{"compound": "Co3InSnS2", "space_group": "R-3m", "system": "-1.5% biaxial strain in the (11-20) plane", "method": "rev-vdW-DF2", "remark": "doubtful: the gap is so narrow that the bands may be crossed or inverted", "calculated electronic band gap [eV]": 0.13}
{"compound": "trigonal Ga6As2PSb3", "space_group": "P31m, no. 157", "system": "same cell size and shape as Al6As2PSb3", "method": "DFT (PBE)", "remark": "without LO-TO splitting", "highest optical phonon frequency at Γ [cm⁻¹]": 325}
{"compound": "spinel zirconium(IV) nitride", "method": "DFT (r2SCAN)", "remark": "doubtful: it includes the strain energy of another functional's geometry", "formation enthalpy [eV/atom]": -1.82}
{"compound": "monoclinic Ag3Pd3Sn2", "space_group": "Pm, no. 6", "method": "DFT (r2SCAN)", "electronic DOS in a window of about ±0.2 eV centered on the Fermi energy [states/eV per atom]": 0.329}
{"compound": "NaMgF3", "space_group": "Pm-3m", "method": "DFT (PBE)", "electron effective mass m* [m₀]": 0.55}
{"compound": "monoclinic V2NbCN2", "space_group": "Pm, no. 6", "method": "PET-MAD-S 1.6 (machine-learned potential)", "shear modulus (VRH average) [GPa]": 151.1, "VRH Young's modulus [GPa]": 380.3, "Poisson's ratio (Voigt–Reuss–Hill average)": 0.259, "speed of sound (longitudinal, polycrystalline) [km s⁻¹]": 8.602, "polycrystalline shear wave velocity [km s⁻¹]": 4.909, "Debye temperature from elastic constants [K]": 745.0}
{"compound": "orthorhombic ordered Sn0.5Ge0.1Si0.4", "space_group": "Imm2, no. 44", "method": "WC", "hole effective mass (harmonic mean over directions) [m₀]": 0.076}
{"compound": "trigonal WSnC2", "space_group": "P3m1, no. 156", "method": "DFT (PBEsol)", "mass density [g/cm3]": 9.540, "average nearest-neighbor distance [Å]": 2.072, "lattice constant a [Å]": 3.425, "lattice parameter c [Å]": 16.79, "average Sn-site bond length (4 nearest neighbors) [Å]": 2.161}
{"compound": "Sr2LaNbO6", "space_group": "P4/mmm", "method": "DFT (LDA)", "average volume per atom [Å^3/atom]": 15.4}
{"compound": "tetragonal thallium gallium telluride", "space_group": "P4/mmm, no. 123", "method": "DFT (r2SCAN)", "remark": "doubtful: it includes the strain energy of another functional's geometry", "formation enthalpy [eV/atom]": 0.00}
{"compound": "ZnS", "space_group": "P63/mmc", "method": "DFT (PBE)", "average volume per atom [Å^3/atom]": 16.7, "observed": "ZnS (16-layer polytype, P63mc): volume = 19.78 Å³/atom (diffraction)"}
{"compound": "monoclinic HfPtS2Se2", "space_group": "P2/m, no. 10", "method": "HSE06@PBE", "calculated electronic band gap [eV]": 0.95}